DFT results

At the PBEsol level, Eu1 Ge4 In2 Ir4 in No. 121 shows a unit-cell edge length a of 6.901 Å, a c-axis lattice parameter of 8.702 Å, a ρ of 11.55 g/cm³, an average distance from each atom to its closest neighbor of 2.505 Å and a smallest interatomic separation of 2.360 Å. In experiments on it, a = 6.902, c = 8.715 Å.